- C₂MgNa₂O₆ (space group R3̄, rhombohedral): MS2 elastic constant C33 106 GPa, elastic constant C44 23.4 GPa, elastic constant C66 68.7 GPa
- monoclinic As₂Te₃: revPBE (remark: it relaxed far from the starting structure) volume 46.1 Å³/atom [measured: volume = 28.47 Å³/atom (diffraction)]
- foordite Nb₂O₆Sn: PBE0 formation energy -2.45 eV/atom
- Cu2MnAl Heusler alloy (space group Fm-3m): GGA-PBEsol spin moment of Mn 3.24 μB [measured: ordered moment = 3.7 μB (for Mn, 77 K, neutron diffraction)]
- NdAlGe (space group I41md): B3LYP volume 22.9 Å³/atom
- BiITe (space group P3m1, trigonal): r2SCAN+rVV10 cohesive energy 2.58 eV per atom
- β-brass (CuZn) (space group Pm-3m): r2SCAN+rVV10 lattice constant a 2.906 Å [measured: a = 2.94 Å (β-brass, CsCl type, 298 K)]
- Sc₅Si₃ (space group P6₃/mcm, hexagonal): vdW-DF2 formation energy -0.62 eV/atom [measured: formation enthalpy = -719.1 kJ/mol (solute-solvent drop calorimetry at 1473 K)]
- rock-salt CaO (space group Fm3̄m, cubic): BLYP formation energy -3.14 eV/atom [measured: formation enthalpy = -151.9 kcal/mol (cubic)]
- scheelite-type O₄PbW, based on the r2SCAN crystal structure: G₀W₀@PBE computed band gap 4.88 eV [measured: band gap = 3.9 eV (scheelite)]
- BaNd2Ti3O10 (space group P21/m): r²SCAN (remark: it relaxed far from the starting structure) static dielectric constant 95.8 [measured: BaNd2Ti3O10 (phase not stated): static permittivity = 60 (ceramic, at 4.2 GHz)]
- B1 MgS: r²SCAN formation energy -1.68 eV/atom [measured: formation enthalpy = -346 kJ/mol (298.15 K)]
- K₂O₄S (space group Pnma, orthorhombic): HSE (remark: the highest polar mode's) TO phonon at Γ 1184 cm⁻¹
- dimorphite (As4S3) (space group Pnma): r2SCAN+rVV10 volume 26.5 Å³/atom [measured: volume = 26.28 Å³/atom (diffraction)]
- NH4Cl (space group P-43m): BEEF-vdW elastic constant C33 39.2 GPa, elastic constant C44 7.4 GPa, elastic constant C66 7.4 GPa
- Co₂Sc (space group Fd3̄m, cubic): r²SCAN cohesive energy 4.77 eV per atom
- B₃Ni₄ (space group Pnma, orthorhombic): r2SCAN+D4 lattice constant a 11.794 Å, lattice constant b 2.972 Å, lattice constant c 6.490 Å [measured: a = 11.954, b = 2.982, c = 6.568 Å (diffraction, on the paper's own axes)]
- orthorhombic PdS₂: OFR2 computed band gap 0.24 eV [measured: band gap = 0.8 eV (powder, upper end of quoted experimental range 0.7-0.8 eV)]
- Heusler InMnNi₂: rev-vdW-DF2 lattice constant a 6.013 Å [measured: a = 6.071 Å (L2_1, X-ray diffraction)]
- filled skutterudite CeRu₄Sb₁₂: rVV10 isotropic shear modulus 51.7 GPa, isotropic Young's modulus 129 GPa, isotropic Poisson's ratio 0.253, elastic constant C11 180 GPa, elastic constant C12 40.9 GPa, elastic constant C13 40.9 GPa [measured: C11 = 155 GPa (filled skutterudite, single crystal, 4.2 K, ultrasonic phase comparison)]
- Mo (space group Im3̄m, cubic): revPBE elastic constant C33 453 GPa, elastic constant C44 98.6 GPa, elastic constant C66 98.6 GPa [measured: C44 = 110 GPa (single crystal, 293 K, ultrasonic)]
- Ruddlesden-Popper O₄Sr₂Ti, based on the r2SCAN crystal structure: DD-RSH-CAM with spin-orbit coupling computed least direct gap 5.04 eV
- KH3Se2O6 (space group Pbcn): r2SCAN0 formation energy -1.08 eV/atom [measured: formation enthalpy = -1329.1 kJ/mol, or -1.1479 eV/atom (polycrystal, 298.15 K, solution calorimetry)]
- CsLaO₁₂P₄ (space group P2₁, monoclinic): vdW-DF3-opt2 formation energy -2.58 eV/atom